Calculated properties

- CsCuC2 [P42/mmc], -0.75% uniaxial strain along [110]: GGA-PBEsol computed energy gap 1.57 eV
- Cd3HgZn2Te3Se3 [Cm]: optPBE-vdW ΔH_mix relative to Cd3HgZn2Te6 (Cm) and Cd3HgZn2Se6 (Cm) 9.391 meV/atom
- dimanganese arsenide [#129], uniaxial strain ∥ [100]: +1%: r²SCAN mean density of states in a window of roughly ±0.2 eV centred on EF 0.518 states/eV per atom, spin polarization near EF -9.07 %, maximum atom-resolved spin moment 4.018 μ_B; vs experiment: unstrained Mn2As (P4/nmm): ordered moment = 3.5 μB (for Mn, neutron powder diffraction)
- barium triselenide [#12]: GGA-PBEsol volume 28.1 Å³ per atom; vs experiment: BaSe3 (P-421m): volume = 28.15 Å³/atom (diffraction)
- Ta2Nb4Mo3W3 [I4/mmm]: r²SCAN mass density 13.01 g/cm3, ⟨dNN⟩ 2.789 Å, cell parameter a 4.553 Å, unit-cell edge length c 19.36 Å, mean bond length at the Mo site for 8-fold coordination 2.790 Å, mean bond length at the W site for 8-fold coordination 2.790 Å
- NaRhF6 [#148], -0.8% equibiaxial strain in (0001): GGA-PBEsol mean density of states in a window of roughly ±0.2 eV centred on EF 0.913 states/eV per atom, spin polarization near EF -100 %, maximum atom-resolved spin moment 1.032 μ_B, E_strain -0.012 meV/atom, average in-plane stress (σxx + σyy)/2 (tensile > 0) -0.048 GPa
- Ba3MgC4N8 [#166]: GGA-PBEsol (remark: doubtful: the cell and its end members may not have kept one structure) ΔH_mix relative to MgCN2 (R-3m) and BaCN2 (R-3m) 71.05 meV/atom
- AgGaCl3Br [#1], uniaxial strain ∥ [100]: -1%: GGA-PBEsol volume 29.4 Å³ per atom
- SnSi6C [#111]: DFT-LDA volume 18.2 Å³ per atom
- silver aluminium diselenide [#166]: MACE-MPA-0 (machine-learned potential) volume 20.5 Å³ per atom; vs experiment: AgAlSe2 (I-42d): volume = 23.83 Å³/atom (diffraction)
- Mg2SrS3 [#164]: GGA-PBEsol volume 20.2 Å³ per atom
- KCaP [P-62m]: GGA-PBEsol lowest q = 0 optical phonon frequency ν_opt (minus sign if imaginary) -94.85 cm^-1
- TaMo7 [I4/mmm]: PET-OMat-S (machine-learned potential) stiffness matrix element C44 88.53 GPa, Poisson's ratio (Voigt–Reuss–Hill average) 0.311, vL (polycrystal) 5.882 km/s, shear sound speed (polycrystalline) 3.080 km/s, Debye temperature ΘD from the average sound velocity 406.6 K
- Li2GeSe3 [#44], -1% equibiaxial strain in (001): DD-RSH-CAM computed minimum vertical band gap 2.259 eV
- Sc2N [#164]: optB88-vdW volume 16.1 Å³ per atom
- LuNi4Au [#216]: GGA-PBEsol lowest q = 0 optical phonon frequency ν_opt (minus sign if imaginary) 110.5 cm^-1
- MoCo2 [#71], +3% equibiaxial strain in (001): PET-OMat-S (machine-learned potential) (remark: without LO-TO splitting) maximum zone-center phonon frequency (no LO-TO splitting) 223 cm^-1
- CdHgSTe [#25], -0.8% equibiaxial strain in (001): Stillinger-Weber (force field) (remark: without LO-TO splitting) maximum zone-center phonon frequency (no LO-TO splitting) 368 cm^-1
- KCd2InTe4 [#121]: r²SCAN hole effective mass mh* harmonically averaged over directions 0.391 m_0, Γ-point frequency of the computational cell's topmost phonon branch 171.2 cm^-1
- Zn3CdO2Se2 [#5]: GGA-PBEsol bulk elastic modulus 90 GPa
- Pd4Ag3 [#139]: HSE computed energy gap 0.00 eV
- Rh2PtCuAl4 [#166]: PET-OMat-S (machine-learned potential) lowest q = 0 optical phonon frequency ν_opt (minus sign if imaginary) 75.50 cm^-1
- Cd4N2BrI [R-3m]: GGA-PBEsol polycrystalline shear modulus in the Voigt-Reuss-Hill approximation 23.06 GPa, VRH Young's modulus 62.77 GPa, stiffness matrix element C11 130.3 GPa, stiffness matrix element C12 57.69 GPa, stiffness matrix element C13 48.95 GPa, stiffness matrix element C33 108.8 GPa
- TbRu2B2 [#139]: HSE mean density of states in a window of roughly ±0.2 eV centred on EF 0.238 states/eV per atom, spin polarization near EF 9.98 %, maximum atom-resolved spin moment 6.050 μ_B